| Crystal | Symmetry | Case | expt. | Method | Remark | Result |
|---|---|---|---|---|---|---|
| Li4SnO4 | P-1 | - | - | MACE-MPA-0 (machine-learned potential) | - | shear modulus (Hill average) 40.26 GPa; Young's modulus (Hill average) 102.3 GPa; Poisson's ratio (Hill average) 0.271; longitudinal speed of sound in a polycrystal 5.992 km/s; transverse speed of sound in a polycrystal 3.359 km/s; elastic Debye temperature 502.3 K |
| ordered Ga0.5In0.5N | R-3m | - | - | DFT-PBEsol | - | mean electron mass 0.31 electron masses |
| BaSrF2Cl2 | Imma | +0.5% axial strain in the [010] direction | - | PBE+D3(BJ) | - | mean electron mass 0.56 electron masses |
| rock salt zinc(II) oxide | Fm-3m | biaxially strained by -3% in the (110) plane, cell otherwise fixed | unstrained ZnO (wurtzite, P63mc): band gap = 3.2 eV | DFT-PBE | - | theoretical smallest direct gap 2.266 eV |
| Cd3S2Se | P2/m | -1.6% equibiaxial strain in (001) | - | DFT-PBEsol | - | density of states within about 0.4 eV of the Fermi level 0.111 states/eV per atom; energy relative to the unstrained cell 4.190 meV/atom; mean in-plane stress, positive in tension -2.081 GPa |
| LaPd2Si2 | I4/mmm | - | - | DFT-PBE | - | volume 18.5 Å³ per atom |
| CuBSe2 | P3m1 | - | - | DFT (LDA) | without LO-TO splitting | top optical phonon 666 cm⁻¹ |
| Y2Sc3InN6 | Cm | - | - | SevenNet-0 (machine-learned potential) | without LO-TO splitting | top optical phonon 611 cm⁻¹ |
| Pb4Sn3Se7 | R-3m | +2% equibiaxial strain in (0001) | - | DFT (LDA) | - | lattice constant a 4.313 Å; lattice constant c 70.93 Å; density 7.575 g/cm³; mean distance to the nearest neighbour 2.996 Å; shortest distance from Se to its first shell of neighbours 2.974 Å; longest distance from Se to its first shell of neighbours 3.036 Å |
| ordered In0.75Ga0.25P | P-43m | -3% equibiaxial strain in (001) | In0.75Ga0.25P (P63mc): band gap = 1.6 eV (nanostructure, 10 K, photoluminescence assigned to band-to-band emission) | HSE06@PBE | - | theoretical band gap 1.62 eV |
| CsPbBr3 | Pm-3m | on the lattice of CsPbI3 | - | HSE06@PBE | - | theoretical band gap 2.84 eV |
| ordered Li2Se0.25S0.75 | Pm-3m | - | - | PET-OMat-S (machine-learned potential) | - | energy of formation -1.33 eV per atom |
| LaTi2SbO6 | Cm | at p = 16 GPa | - | DFT-PBEsol | - | lattice constant a 5.602 Å; lattice constant b 5.256 Å; lattice constant c 7.644 Å; density 6.730 g/cm³; mean distance to the nearest neighbour 2.006 Å; shortest distance from Sb to its first shell of neighbours 2.291 Å |
| ZnSe (zinc(II) selenide) | P6_222 | - | ZnSe (F-43m): shear modulus = 29.1 GPa, Young's modulus = 67.2 GPa (polycrystal, 298 K, chemical vapour deposited), longitudinal speed of sound = 4.37 km/s, transverse speed of sound = 2.46 km/s; ZnSe (sphalerite, F-43m): Poisson's ratio = 0.28 (CVD material) | PBE+D3(BJ) | - | shear modulus (Hill average) 33.84 GPa; Young's modulus (Hill average) 87.41 GPa; Poisson's ratio (Hill average) 0.292; longitudinal speed of sound in a polycrystal 4.427 km/s; transverse speed of sound in a polycrystal 2.401 km/s |
| CuAu-ordered Al0.5Ga0.5As | P-4m2 | biaxially strained by +3% in the (110) plane, cell otherwise fixed | - | GW (G₀W₀@LDA) | - | theoretical band gap 0.72 eV |
| FeAlF5 | Immm | +1.5% axial strain in the [010] direction | - | vdW-DF2 | - | net moment 0.57 μB per atom |